DFT results

DFT-PBEsol gives YAlPAs (space group R3m) a harmonic average of the effective mass of holes over crystal directions of 0.392 m₀. DFT-PBE gives ZnCd<sub>3</sub>S<sub>2</sub>Se<sub>2</sub> (space group Pm, #6) a mass per unit volume of 4.932 g/cm³, an average nearest-neighbour interatomic distance of 2.514 angstrom, a cell parameter a of 6.904 angstrom, a b of 4.184 angstrom, a lattice parameter c of 7.280 angstrom and an angle β between the conventional lattice vectors a and c of 90.05 °. DFT-PBEsol predicts that alpha-SrSi<sub>2</sub> has a cell volume per atom of 22.9 A^3/atom. As measured, SrSi2 (P4132) has a volume of 23.26 Å³/atom (diffraction). DFT-PBEsol gives GeSiO<sub>4</sub> (space group P-42<sub>1</sub>m, #113) a cell volume per atom of 8.7 A^3/atom. DFT (LDA) predicts that SnZrS<sub>4</sub> (space group P2/m, #10) (-1% uniaxial strain along [001]) (remark: without LO-TO splitting) has a maximum zone-center phonon frequency (no LO-TO splitting) of 339 1/cm. DFT-PBE predicts that ScGaO3 (space group R3c) (remark: doubtful) has an effective mass of electrons of 0.47 m₀. DFT-PBEsol predicts that K<sub>2</sub>HI (space group P4/mmm, #123) (at 1 GPa) has a computed smallest direct gap of 2.887 eV. r2SCAN+rVV10 predicts that an ultrathin sheet of GaTe (+1% biaxial strain in its plane) has an effective mass of electrons of 0.28 m₀.